{"formula": "Cd4 S1 Se4 Zn1", "sg": "Cm", "xc": "PBEsol", "mass per unit volume [g/cm3]": 5.507, "average nearest-neighbor distance ⟨d_NN⟩ [angstrom]": 2.521, "unit-cell edge length a [angstrom]": 13.93, "b-axis length [angstrom]": 4.170, "unit-cell edge length c [angstrom]": 10.30, "β (conventional cell) [deg]": 119.5}
{"formula": "Cl3 H1 Rb4(1 1 0) slab", "sg": "P4/mmm", "case": "6.5 Å thick layer", "xc": "HSE06@PBE", "ionization energy [eV]": 4.69}
{"formula": "Na2SiO3", "sg": "Cmc21", "xc": "PBEsol", "unit-cell edge length a [angstrom]": 10.56, "b-axis length [angstrom]": 6.109, "unit-cell edge length c [angstrom]": 4.824, "observed": "a = 10.43, b = 6.02, c = 4.81 Å (diffraction, on the paper's own axes)"}
{"formula": "In4P3As", "sg": "Cm", "xc": "PET-MAD-S 1.6 (machine-learned potential)", "V/N [Å³/atom]": 26.4}
{"formula": "Ir1 O2(1 0 0) slab", "sg": "P4_2/mnm", "case": "9.1 Å thick layer", "xc": "PBE", "average nearest-neighbor distance ⟨d_NN⟩ [angstrom]": 1.963, "geometric slab thickness excluding atomic radii [angstrom]": 8.774, "shortest interatomic distance [angstrom]": 1.952}
{"formula": "ordered Sn0.25Si0.75(0 1 0) slab", "sg": "Fmm2", "case": "19.2-Å-thick slab passivated with hydrogen", "xc": "r2SCAN", "ionization energy [eV]": 4.40}
{"formula": "ordered Ta0.5Nb0.5C", "sg": "P-3m1", "case": "Bi substitutional on Nb, 1/8 substitution", "xc": "PBE", "unit-cell edge length a [angstrom]": 3.733, "unit-cell edge length c [angstrom]": 8.999, "average distance from the dopant site to its 5 nearest neighbors [angstrom]": 2.341, "atomic volume change ΔΩ/Ω_0 [%]": 2.850}
{"formula": "hcp Y", "sg": "P63/mmc", "case": "(0001) surface, 11.1 Å film", "xc": "LDA", "calculated energy gap [eV]": 0.00, "observed": "bulk Y (α, P63/mmc): band gap 0 eV (a metal, no gap)"}
{"formula": "Fe1 Ni3", "sg": "I4/mmm", "case": "Ga substitutional on Fe, 1/8 substitution", "xc": "PBE", "near-Fermi-level density of states (DOS, window half-width ≈ 0.4 eV) [states/eV per atom]": 1.000, "near-E_F spin polarization [%]": -54.36, "total spin moment per cell [μB]": 32.82, "maximum atom-resolved spin moment [μB]": 2.827}
{"formula": "K2 Nb1 O6 Ta1", "sg": "P4mm", "case": "neutral O vacancy (next to 1 Nb), 30-atom supercell, referenced to the pure elements", "xc": "MACE-MPA-0 (machine-learned potential)", "E_f [eV]": 4.95}
{"formula": "rock-salt NaBr(1 1 0) slab", "case": "16.7 Å thick layer", "xc": "HSE06@PBE", "E_vac − E_CBM [eV]": 2.00, "observed": "NaBr (Fm-3m): electron affinity 0.4 eV (experimental parameter quoted from the review by Poole et al.)"}
{"formula": "Mo1 N2 Ti1", "sg": "P-6m2", "xc": "PBEsol", "unit-cell edge length a [angstrom]": 2.841, "unit-cell edge length c [angstrom]": 5.528, "mass per unit volume [g/cm3]": 7.386, "average nearest-neighbor distance ⟨d_NN⟩ [angstrom]": 2.137, "shortest interatomic distance [angstrom]": 2.128}
{"formula": "C1 Hf2 N3 Zr2", "sg": "R3m", "case": "Se substitutional on N (next to 3 Hf and 3 Zr), 1/12 substitution", "xc": "MACE-MPA-0 (machine-learned potential)", "energy of substitution [eV]": 3.98}
{"formula": "monoclinic HfO2", "case": "N substitutional on O (3-fold site), with 12.5% nitrogen", "xc": "PBE", "total spin moment per cell [μB]": 1, "maximum atom-resolved spin moment [μB]": 0.258}
{"formula": "ordered AlAs0.5Sb0.5", "sg": "P3m1", "xc": "PBEsol", "V/N [Å³/atom]": 26.0}
{"formula": "delafossite PdCoO2", "xc": "PBE", "unit-cell edge length a [angstrom]": 2.861, "unit-cell edge length c [angstrom]": 17.85, "observed": "a = 2.83, c = 17.745 Å (3R delafossite, powder X-ray diffraction)"}
{"formula": "Fe2Ni", "sg": "P-3m1", "xc": "LDA", "remark": "doubtful", "net spin moment [μB/atom]": 1.66}
{"formula": "ordered Ge1.5Si1.5N4", "sg": "Pm", "case": "neutral N vacancy (site 4 of 8), 28-atom supercell, referenced to the pure elements", "xc": "r2SCAN", "remark": "doubtful: it includes the strain energy of another functional's geometry", "E_f [eV]": 4.95}
{"formula": "Na3Ba3BiP2", "sg": "P-6", "xc": "PBE+D3(BJ)", "electron band mass [mₑ]": 0.22}
{"formula": "C2 Hf2 N4 Ti1 Zr3", "sg": "Amm2", "xc": "PBE", "mass per unit volume [g/cm3]": 8.802, "average nearest-neighbor distance ⟨d_NN⟩ [angstrom]": 2.251, "unit-cell edge length a [angstrom]": 4.568, "b-axis length [angstrom]": 4.570, "unit-cell edge length c [angstrom]": 13.71, "avg. distance from Zr to its 6 NNs [angstrom]": 2.296}
{"formula": "CdI2-type MgCl2", "case": "2D slab, 1-layer", "xc": "PBE+D3(BJ)", "average nearest-neighbor distance ⟨d_NN⟩ [angstrom]": 2.505, "height difference Δz between the highest and lowest atoms [angstrom]": 2.766, "unit-cell edge length a [angstrom]": 3.617}
{"formula": "A-type Ce2O3", "xc": "revPBE", "calculated energy gap [eV]": 0.00, "observed": "optical gap 2.4 eV (at an unstated temperature, on a single crystal)"}
{"formula": "Ge1 N4 Si2", "sg": "Cc", "case": "neutral N vacancy (site 1 of 4), 28-atom supercell, referenced to the pure elements", "xc": "PBE", "remark": "doubtful", "E_f [eV]": 3.77}
{"formula": "Hf1 S1 Se1", "sg": "P-3m1", "case": "2D slab, 1-layer", "xc": "PBE0@PBE", "calculated E_g^dir [eV]": 3.276}